Computed values

Q: What does MACE-MPA-0 (machine-learned potential) give for Heusler TiRu₂Al in Fm3̄m (remark: without LO-TO splitting)?
A: The ω_max(Γ) is 318 cm-1.

Q: What does r²SCAN give for Al₄P₃Bi in Amm2 (remark: without LO-TO splitting)?
A: The ω_max(Γ) is 432 cm-1.

Q: What does SevenNet-l3i5 (machine-learned potential) give for In4P2AsSb in Pmm2 (remark: without LO-TO splitting)?
A: The ω_max(Γ) is 318 cm-1.

Task: estimate the PET-OMat-S (machine-learned potential) result for wurtzite BP (remark: without LO-TO splitting).
Answer: ω_max(Γ) 799 cm-1
In the lab, BP (zinc blende, F-43m) shows a highest zone-centre phonon of 794 cm⁻¹ (300 K, Raman scattering).

Q: What does GGA-PBE give for FeIr₃ intermetallic in Pm3̄m (remark: not the ground state; without LO-TO splitting)?
A: The ω_max(Γ) is 174 cm-1.

Q: What does EAM (force field) give for hcp Ag in P63/mmc (remark: without LO-TO splitting)?
A: The ω_max(Γ) is 169 cm-1.

Q: What does PET-OMat-S (machine-learned potential) give for In5B2N7 in R3m (remark: without LO-TO splitting)?
A: The ω_max(Γ) is 1169 cm-1.

Q: What does MACE-MPA-0 (machine-learned potential) give for Ga2Al2SiO8 in C2/m (remark: without LO-TO splitting)?
A: The ω_max(Γ) is 884 cm-1.

Task: estimate the PET-OMat-S (machine-learned potential) result for tetragonal rutile VO₂ (remark: doubtful: it relaxed to a cell whose proportions differ from the given one's by over 8%; without LO-TO splitting).
Answer: ω_max(Γ) 768 cm-1
In the lab, VO2 (low-temperature phase, P21/c) shows a highest zone-centre phonon of 710 cm⁻¹ (infrared-active, E perpendicular to a_m, infrared spectroscopy).

Q: What does GGA-PBE give for Hg3ZnSSe3 in R3m (remark: without LO-TO splitting)?
A: The ω_max(Γ) is 252 cm-1.

Q: What does PET-OMat-S (machine-learned potential) give for the calcium thallium silicide CaTl₂Si₂ in P4mm (remark: without LO-TO splitting)?
A: The ω_max(Γ) is 379 cm-1.

Task: estimate the PET-OMat-S (machine-learned potential) result for ordered Hf₀.₅Zr₀.₅N in P4/mmm (remark: without LO-TO splitting).
Answer: ω_max(Γ) 486 cm-1

Task: estimate the GGA-PBE result for the zinc telluride ZnTe in F4̄3m (uniaxially strained by -0.8% along [001]) (remark: without LO-TO splitting).
Answer: ω_max(Γ) 170 cm-1
When unstrained ZnTe (zinc blende, F-43m) is measured, the highest zone-centre phonon is 177 cm⁻¹ (single crystal, 300 K, off-resonance Raman).

Task: estimate the PET-OMat-S (machine-learned potential) result for ordered Hf₀.₂₅Zr₀.₅Ti₀.₂₅O₂ in C222 (uniaxially strained by +1.6% along [001]) (remark: without LO-TO splitting).
Answer: ω_max(Γ) 784 cm-1

Task: estimate the GGA-PBEsol result for SnSiO4 in Cmmm (+0.5% biaxial strain in the (001) plane) (remark: without LO-TO splitting).
Answer: ω_max(Γ) 816 cm-1

Task: estimate the PET-OMat-S (machine-learned potential) result for the hafnium tantalum nitride Hf₅TaN₆ in P2/m (remark: without LO-TO splitting).
Answer: ω_max(Γ) 531 cm-1